Formula; Space group; Case; Method; Remark; Magnetic moment per atom [μB/atom]; measured
Ag2Sb2MnS6; C2/m; -; MS0; -; 0.41; -
Hf2TiVO8; Pmm2; -0.8% uniaxial strain along [010]; PBEsol; -; 0.08; -
Heusler Co2MnGe; -; under biaxial strain of +2% in the (111) plane; r²SCAN; -; 1.26; unstrained Co2MnGe (Fm-3m): saturation moment per atom 1.27 μB (low temperature compared to Tc, SQUID magnetometry)
uranium nitride chloride; P4/nmm; -; LDA; -; 0.67; -
MnCo3; P63/mmc; -; PBEsol; doubtful; 0.49; Co0.75Mn0.25 (alloy, Fm-3m): saturation moment per atom 0.5 μB (magnetisation)
PtPdFeMg; Pmma; Pmma ordered phase, 100% dissimilar pairs; TM; -; 0.88; -
Ni8IrCoNb2; P-4m2; under uniaxial strain of +1.6% in the [100] direction, other dimensions fixed; optPBE-vdW; -; 0.24; -
Ni17La2; R-3m; -; r²SCAN; -; 0.43; -
CoVBaP2; I-4m2; -; PBEsol; -; 0.09; -
MnFe2Co4Pd2; P3m1; -; r²SCAN; -; 1.87; -
GaFe6Ge2; P-62m; -; r²SCAN; doubtful: it relaxed to a cell whose proportions differ from the given one's by over 8%; 1.71; -
AuFe2CrN; P4/mmm; -; PBEsol; -; 1.22; -
UGeSe; I4/mmm; -; LDA; -; 0.57; -
RhSrF6; R-3m; -; BEEF-vdW; -; 0.12; -
PtPdCo6Ti8; P2/m; -; r²SCAN; -; 0.42; -
Fe4C2AsSe; P-6m2; -; PBEsol; -; 0.44; -
Ni5Cu7; P3m1; -1.2% biaxial strain in the (0001) plane; PBEsol; -; 0.15; -
Au2Cr; I4/mmm; -; WC; -; 0.00; -
Mn2SbBi; R-3m; in the unit cell of Sc2SbBi; HSE06; -; 2.06; -
tetragonal ErOCl; -; -; LDA; -; 1.00; -
VHfO4; C2/m; -; PBEsol; -; 0.17; -
Mn2Ba3O7; Imm2; -; r²SCAN; -; 0.50; -
Ni4CoPt; Pmmm; in the unit cell of MnCoNi4; SCAN+rVV10; -; 0.85; -
Fe7Al2; P-3m1; at 5 GPa; OFR2; -; 1.62; -
InPd4Mn3; I4/mmm; 4 GPa; r²SCAN; not the ground state; 1.71; -
Mn4VFeTi2N2; I4/mmm; -; TASK; doubtful; 1.29; -
Pd4MnTiHf6; I4mm; strained +3% in shear between [110] and [001]; PBEsol; not the ground state; 0.21; -
PtCoW2; Pmmm; -; r²SCAN; -; 0.26; -
Cu4Ti3; I4/mmm; -; LDA; -; 0.00; -
Fe5B2Ga; I4/mcm; -; PBEsol; -; 1.12; -
Pr2Fe2O3Se2; I4/mmm; -1.5% biaxial strain in the (001) plane; r²SCAN; -; 1.33; -
Fe5Co6In; Immm; -; HSE06; -; 2.08; -